{"compound": "LaY3O6", "space_group": "R3", "system": "+2.4% biaxial strain in the (0001) plane", "method": "GGA-PBEsol", "harmonic mean of the directional hole effective masses [m₀]": 2.132, "strain energy per atom [meV atom⁻¹]": 14.94, "average in-plane stress (tensile positive) [GPa]": 6.816}
{"compound": "Ga7AlP6Sb2", "space_group": "Pm", "method": "GGA-PBEsol", "unit cell dimension a [Å]": 9.461, "unit cell dimension b [Å]": 3.952, "c-axis length [Å]": 9.462, "ρ [g/cm3]": 4.439, "mean NN distance [Å]": 2.389, "angle between the a and c axes of the conventional cell [degrees]": 92.89}
{"compound": "lead hafnium tin oxide (Pb2HfSnO6)", "space_group": "P4/mmm, no. 123", "system": "on the lattice of Pb2TiSnO6", "method": "r²SCAN", "remark": "doubtful", "m_e* [m₀]": 0.28}
{"compound": "L11 NiCu", "system": "at 4.5 GPa", "method": "GGA-PBE", "remark": "without LO-TO splitting", "highest optical phonon frequency at Γ [cm-1]": 295}
{"compound": "In7P4As3", "space_group": "Cm, no. 8", "system": "+2.4% biaxial strain in the (001) plane", "method": "PBEsol+D3(BJ)", "strain energy per atom [meV atom⁻¹]": 11.56, "average in-plane stress (tensile positive) [GPa]": 2.889}
{"compound": "scandium tantalum oxide (ScTaO4)", "space_group": "I4_1md, no. 109", "method": "GGA-PBE", "computed minimum direct band gap [eV]": 3.425}
{"compound": "tin lead silicide (Sn2Pb3Si3)", "space_group": "Cm, no. 8", "method": "GGA-PBEsol", "formation energy [eV per atom]": 0.3}
{"compound": "SrPd2As2", "space_group": "P4/nmm", "method": "GGA-PBE", "remark": "doubtful: it includes the strain energy of another functional's geometry", "formation energy [eV per atom]": -0.7}
{"compound": "Sr3Hf2SnO9", "space_group": "P-3m1", "system": "+1.6% biaxial strain in the (0001) plane, other dimensions held", "method": "GGA-PBEsol", "strain energy per atom [meV atom⁻¹]": 7.927, "average in-plane stress (tensile positive) [GPa]": 5.905}
{"compound": "vanadium hafnium tantalum telluride (VHfTaTe6)", "space_group": "P3m1, no. 156", "method": "PBE+D3(BJ)", "ρ [g/cm3]": 8.409, "mean NN distance [Å]": 2.782, "unit cell dimension a [Å]": 3.717, "c-axis length [Å]": 19.41, "mean distance d_avg of the 3 nearest atoms from the Te site [Å]": 2.782}
{"compound": "stannite Cu2ZnSnS4", "method": "r²SCAN", "volume per atom [A^3/atom]": 20, "experiment": "Cu2ZnSnS4 (I-4): volume = 20.02 Å³/atom (293 K, diffraction)"}
{"compound": "Al3P2Sb", "space_group": "P3m1, no. 156", "method": "PET-OMat-S (machine-learned potential)", "formation energy [eV per atom]": -0.4}
{"compound": "W3Se5S", "system": "sheet", "method": "HSE06@PBE", "remark": "doubtful", "conduction band minimum below the vacuum level [eV]": 3.1}
{"compound": "WTaS2Se2", "system": "sheet", "method": "GGA-PBEsol", "remark": "doubtful: it includes the strain energy of another functional's geometry", "formation energy [eV per atom]": -0.8}
{"compound": "Ba2CaTeO6", "space_group": "Fm-3m", "method": "GGA-PBEsol", "remark": "doubtful", "harmonic mean of the directional hole effective masses [m₀]": 1.443}
{"compound": "ordered W0.75Mo0.25S2", "space_group": "Pmm2, no. 25", "system": "+0.8% biaxial strain in the (010) plane", "method": "GFN1-xTB (tight binding)", "computed minimum direct band gap [eV]": 1.493, "experiment": "W0.75Mo0.25S2 (alloy, P63/mmc): band gap = 2.27 eV (1 layer, 300 K, scanning tunnelling spectroscopy)"}